Computed values

We ran DFT-PBEsol on SrAu2O2 in I41/amd and found that its volume is 17 Å³ per atom.
We ran PET-OMat-S (machine-learned potential) on MoSiZr in I4/mmm and found that its volume is 17 Å³ per atom.
We ran DFT (LDA) on NaCl-type plutonium bismuthide and found that its net magnetic moment is 2.5 μB per atom.
When MnGe4Se5 in Immm is calculated with DFT-r2SCAN, the formation energy is -0.3 eV per atom.
When CN$_{3}$Nb$_{4}$Ru$_{4}$ in P-1 is calculated with HSEsol (remark: doubtful: it includes the strain energy of another functional's geometry), the energy relative to the I4mm order is -6.723 meV/atom.
When Ba$_{3}$Bi$_{2}$O$_{7}$ in I4/mmm (+1% equibiaxial strain in (001)) is calculated with SCAN+rVV10, the density of states within about 0.4 eV of the Fermi level is 0.138 states/eV per atom.
When YPd5Al4 in P4/mmm (+0.75% uniaxial strain along [100]) is calculated with HISS, the volume is 15 Å³ per atom.
We ran DFT-HSE06 on CuS$_{7}$Sc$_{3}$Si in P6$_{3}$ (applied [1-100]–[11-20] shear of +2.25%) and found that its calculated smallest direct gap is 2.602 eV.
When ordered SnCd$_{0.5}$Hg$_{0.5}$Se$_{2}$ in P2/m is calculated with DFT-r2SCAN, the formation energy is -0.4 eV per atom.
When BeMg$_{3}$S$_{2}$Te$_{2}$ in R3m is calculated with SG4, the lowest optical phonon at the zone centre (negative if imaginary) is 27.59 cm⁻¹.
When Co2Nb (Fd-3m) is measured, the volume is 12.95 Å³/atom (diffraction). When C15 Co$_{2}$Nb is calculated with TM, the volume is 12 Å³ per atom.
We ran DFT-r2SCAN on Cs2UO4 in I4/mmm and found that its volume is 21 Å³ per atom.
We ran MS2 on BaLaPd2P2 in P-3m1 and found that its density of states within about 0.2 eV of the Fermi level is 0.256 states/eV per atom.
When Ta7Pt6 in R-3m is calculated with DFT-HSE06, the volume is 17 Å³ per atom.
We ran SOGGA on PuRu$_{2}$ in Fd-3m and found that its formation energy is -0.2 eV per atom.
We ran MS-PBEl on Al$_{3}$Co$_{2}$Ir$_{2}$Pt in Pmm2 (remark: doubtful: it includes the strain energy of another functional's geometry) and found that its formation energy is -0.5 eV per atom.